Within DFT-HSE06, rhombohedral Bi2RuTiO6 [R3] is found to have a theoretical smallest valence-to-conduction band gap at the same k-point of 1.720 eV.
InGaAl2N4 [P3m1] was studied in DFT-HSE06, where its theoretical smallest valence-to-conduction band gap at the same k-point equals 2.315 eV.
Within DFT-PBEsol, cubic strontium fluoride [Fm-3m] (+1.2% biaxial strain in the (110) plane) is found to have a theoretical smallest valence-to-conduction band gap at the same k-point of 6.848 eV.
Within GLLB-SC, trigonal ordered GaP0.5As0.5 [P3m1] (-1.5% biaxial strain in the (0001) plane) is found to have a theoretical smallest valence-to-conduction band gap at the same k-point of 1.856 eV. As measured, GaP0.5As0.5 (alloy, F-43m) has a smallest direct gap of 2.04 eV (polycrystal, 1e+17 carriers per cm³, 300 K, electroreflectance).
Within DFT-PBEsol, Ag2GaAlO4 [C2/m] (at 5 GPa) is found to have a theoretical smallest valence-to-conduction band gap at the same k-point of 1.252 eV.
Within HSE06@PBE, orthorhombic ordered Cd0.8Hg0.2Te [Imm2] (+1% uniaxial strain along [100]) is found to have a theoretical smallest valence-to-conduction band gap at the same k-point of 0.967 eV. Experiment gives unstrained Cd0.8Hg0.2Te (alloy, F-43m) a band gap of 1.05 eV (300 K, optical transmission).
Within HSE06@PBE, cubic thallium chloride (TlCl) [Fm-3m] (+2.25% uniaxial strain along [001], other dimensions held) is found to have a theoretical smallest valence-to-conduction band gap at the same k-point of 3.368 eV. When unstrained TlCl (Pm-3m) is measured, the smallest direct gap is 3.42 eV.
trigonal PbCdSb4O12 [P-31m] was studied in AM05, where its theoretical smallest valence-to-conduction band gap at the same k-point equals 2.322 eV.
trigonal Mg5ZnO6 [P31m] (+1% biaxial strain in the (10-10) plane) was studied in DFT-PBEsol, where its theoretical smallest valence-to-conduction band gap at the same k-point equals 2.892 eV.
α-NaFeO2-type SrHfN2 [R-3m] was studied in DFT-PBEsol, where its theoretical smallest valence-to-conduction band gap at the same k-point equals 0.732 eV.
hexagonal La2SSe2 [P-6m2] (-2.4% biaxial strain in the (10-10) plane) was studied in DFT-r2SCAN, where its theoretical smallest valence-to-conduction band gap at the same k-point equals 1.807 eV.
Within GLLB-SC, thortveitite (scandium disilicate) is found to have a theoretical smallest valence-to-conduction band gap at the same k-point of 7.992 eV.
Within TPSS, rhombohedral Zr3Si3N8 [R3] (-4.5% biaxial strain in the (0001) plane) is found to have a theoretical smallest valence-to-conduction band gap at the same k-point of 2.821 eV.
trigonal ordered W0.5Mo0.5S1.5Se0.5 [P3m1] (+1.6% biaxial strain in the (0001) plane, other dimensions held) was studied in HSE06@PBE, where its theoretical smallest valence-to-conduction band gap at the same k-point equals 1.154 eV.
Within r2SCAN+D3(BJ)-ATM, a nanosheet of SnSeTe (remark: doubtful: the gap is so narrow that the bands may be crossed or inverted) is found to have a theoretical smallest valence-to-conduction band gap at the same k-point of 0.758 eV.
Within PBE0@PBE, Be4TeO7 [F-43m] (at 6 GPa) is found to have a theoretical smallest valence-to-conduction band gap at the same k-point of 4.267 eV.
A nanosheet of gallium selenide (GaSe) was studied in HSE06@PBE, where its theoretical smallest valence-to-conduction band gap at the same k-point equals 2.670 eV.
Within HSE06@PBE, trigonal zinc sulfide (ZnS) [P3m1] is found to have a theoretical smallest valence-to-conduction band gap at the same k-point of 3.426 eV. When ZnS (zinc blende, F-43m) is measured, the band gap is 3.7 eV.
hexagonal MgZn2Te3 [P6_3mc] was studied in HSE06@PBE, where its theoretical smallest valence-to-conduction band gap at the same k-point equals 2.256 eV.
Within DFT-PBE, orthorhombic HfWO5 [Pmma] is found to have a theoretical smallest valence-to-conduction band gap at the same k-point of 0.250 eV.
monoclinic ordered GeS0.5Te0.5 [Cm] (-3% biaxial strain in the (100) plane, other dimensions held) was studied in DFT-PBEsol, where its theoretical smallest valence-to-conduction band gap at the same k-point equals 0.214 eV.
rhombohedral ordered Ge0.75Si0.25O2 [R-3] (+2.4% biaxial strain in the (0001) plane, other dimensions held) was studied in GLLB-SC, where its theoretical smallest valence-to-conduction band gap at the same k-point equals 2.744 eV.
Within HSE06@PBE, Si3N4 [I-43d] (on the lattice of Ge3N4) is found to have a theoretical smallest valence-to-conduction band gap at the same k-point of 3.996 eV. Measurements on unstrained Si3N4 (Fd-3m) find a band gap of 4.85 eV (powder, soft X-ray emission and absorption).
tetragonal ordered Sn0.5Si0.5O2 [I-4] (+1% biaxial strain in the (110) plane) was studied in GW (G0W0@PBE), where its theoretical smallest valence-to-conduction band gap at the same k-point equals 6.200 eV.